Simulation summary

According to SevenNet-l3i5 (machine-learned potential), orthorhombic SnPbSeS in Pmm2 (+3% biaxial strain in the (100) plane) has a V/N of 29 Å³ per atom. In the lab, unstrained ZrC (Fm-3m) shows a volume of 12.98 Å³/atom (298 K, diffraction). According to HSEsol, B1 zirconium(IV) carbide (+2% uniaxial strain along [111]) has a V/N of 13 Å³ per atom. In the lab, unstrained PdTe (P63/mmc) shows a volume of 21.17 Å³/atom (diffraction). According to PET-OMat-S (machine-learned potential), kotulskite (PdTe) in P63/mmc (+2.4% uniaxial strain along [1-100]) has a V/N of 22 Å³ per atom. According to SevenNet-0 (machine-learned potential), hexagonal Ga3NiY3Si2 in P-62m has a V/N of 19 Å³ per atom.